{"formula": "SrInON", "sg": "R3m, No. 160", "xc": "r2SCAN meta-GGA", "total magnetic moment per atom [μB/atom]": 0.0}
{"formula": "ordered Cd0.25Zn0.75S", "sg": "P-43m, No. 215", "xc": "r2SCAN's bands fitted to HSE06's (with spin-orbit coupling)", "band gap used in the calculation (HSE06 with spin-orbit coupling) [eV]": 2.92}
{"formula": "potassium nickel phosphide K2NiP2", "sg": "Cmcm, No. 63", "xc": "r2SCAN meta-GGA", "ρ_calc [g cm⁻³]": 2.71, "formation energy with respect to competing phases [meV atom⁻¹]": -35, "atomisation energy per atom [eV per atom]": 3.21}
{"formula": "strontium copper oxide SrCuO2", "sg": "Cmcm, No. 63", "xc": "r2SCAN meta-GGA", "minimum principal-axis plasma energy ħω_p,min [eV]": 0.22, "α_sol (flat surface) [%]": 65, "plasmonic quality factor −ε1/ε2 at 633 nm": 0.00, "reflectance at 633 nm [%]": 40, "polarization contrast in reflectance at 633 nm [points]": 77}
{"formula": "beta-AgGaO2", "xc": "r2SCAN meta-GGA", "electron DOS mass [m₀]": 0.25, "electron effective mass in the lightest direction [m₀]": 0.21, "largest principal value of the conduction-band effective mass tensor [m₀]": 0.30, "interband spacing to the next-higher band at the electron band edge [eV]": 4.13, "hole DOS mass [m₀]": 19.71, "hole effective mass in the lightest direction [m₀]": 4.36}
{"formula": "SrSb2O2(CO3)2", "sg": "Ccc2, No. 37", "xc": "DFT (PBEsol)", "ρ_calc [g cm⁻³]": 4.79}
{"formula": "argutite (GeO2)", "observed": "static permittivity = 14.5 (single crystal, in the basal plane, infrared reflectance)", "xc": "r2SCAN meta-GGA", "total (electronic + ionic) dielectric constant": 13}
{"formula": "cesium mercury chloride Cs2HgCl4", "sg": "P21/c, No. 14", "xc": "HSE06 hybrid DFT", "calculated smallest direct gap [eV]": 4.35}
{"formula": "zirconium tin oxide Zr2SnO5", "sg": "P21/c, No. 14", "xc": "HSE06 hybrid DFT", "calculated smallest direct gap [eV]": 1.84}
{"formula": "YNiP", "sg": "P63/mmc", "xc": "r2SCAN meta-GGA", "total magnetic moment per atom [μB/atom]": 0.0}
{"formula": "lead hafnium oxide PbHfO3", "sg": "I4cm, No. 108", "xc": "HSE06 hybrid DFT", "total magnetic moment per atom [μB/atom]": 0.0}
{"formula": "TlCaSbTe3", "sg": "C2/m, No. 12", "xc": "rev-vdW-DF2", "ρ_calc [g cm⁻³]": 6.24, "formation energy with respect to competing phases [meV atom⁻¹]": 20}
{"formula": "nickel gallium germanide Ni2Ga2Ge", "sg": "P-3m1, No. 164", "xc": "DFT (PBEsol)", "minimum eigenvalue of the electron-phonon resistivity tensor ρe-ph at 300 K [μΩ·cm]": 8.90, "resistivity anisotropy ρ_max/ρ_min": 2.05, "phonon-limited electrical resistivity at 77 K from the Ziman formula [μΩ·cm]": 1.59, "phonon-limited temperature coefficient of resistivity α (300 K) [% per K]": 0.36, "τ_Drude(300 K) [fs]": 18.5, "PBEsol plasma energy [eV]": 4.96}
{"formula": "Ba4TlSn3", "sg": "Pmm2", "xc": "r2SCAN meta-GGA", "total magnetic moment per atom [μB/atom]": 0.0}
{"formula": "PaZrTc2", "sg": "Fm-3m", "xc": "r2SCAN, quasi-harmonic to first order", "r2SCAN-calculated average linear thermal expansivity at T = 300 K [10⁻⁶/K]": 6.1, "mean αL (r²SCAN, 300–1000 K) [10⁻⁶/K]": 6.2, "average Grüneisen parameter at 300 K (r2SCAN)": 1.43}
{"formula": "Tl2CdAs2Te5", "sg": "R3m, No. 160", "xc": "HSE06 with spin-orbit coupling", "single-axis share of the spin texture at the conduction band minimum in HSE06 [%]": 50, "spin splitting at the bottom of the conduction band with the HSE06 hybrid functional [meV]": 19, "bandgap calculated using HSE06 with SOC [eV]": 0.36, "VB-edge spin splitting Δv from HSE06 [meV]": 97, "CBM Rashba splitting coefficient calculated with HSE06 [eV Å]": 0.96, "overall weight of one spin axis in the CB-edge spin texture with the HSE06 hybrid functional [%]": 50}
{"formula": "Rb2TlInBr6", "sg": "Fm-3m", "xc": "r2SCAN+rVV10", "volume per atom [Å^3/atom]": 38}
{"formula": "InPb", "sg": "R-3m", "xc": "r2SCAN meta-GGA", "ρ_calc [g cm⁻³]": 9.19, "atomisation energy per atom [eV per atom]": 2.59, "density of states at the Fermi level [per eV per atom]": 0.45}
{"formula": "molybdenum gallium boride MoGaB", "sg": "Cmcm, No. 63", "xc": "PBEsol, Reuss's bound at 300 K", "PBEsol-calculated K_Reuss at 300 K [GPa]": 213.5}
{"formula": "osmium chloride OsCl2", "sg": "Pnnm, No. 58", "case": "temperature: 300", "xc": "Boltzmann equation in PET-OMAD (on a structure that the potential relaxed and DFT didn't)", "phonon mean-free-path at a normalised accumulated thermal conductivity of 0.5 at 300 K (Peierls–Boltzmann equation, ML interatomic potential) [nm]": 61.3}
{"formula": "double perovskite LiBa2ReO6", "xc": "HSE06 hybrid DFT", "calculated E_gap [eV]": 3.2}
{"formula": "Ga3AlO6", "sg": "R3", "case": "start: r²SCAN", "observed": "Al0.5Ga1.5O3 (alloy, monoclinic beta, C2/m): band gap = 5.15 eV (film, XPS energy loss onset)", "xc": "G₀W₀@r2SCAN", "lowest direct r2SCAN+G0W0 bandgap [eV]": 6.27, "r2SCAN-based G0W0 direct–fundamental gap difference [eV]": 0.20}
{"formula": "CsBeBr3", "sg": "Immm", "xc": "HSE06 hybrid DFT", "calculated smallest direct gap [eV]": 6.18}
{"formula": "ScTe2O5Cl", "sg": "P-1, No. 2", "xc": "r2SCAN+rVV10", "remark": "without LO-TO splitting", "highest-frequency Γ mode without LO–TO splitting [cm⁻¹]": 918}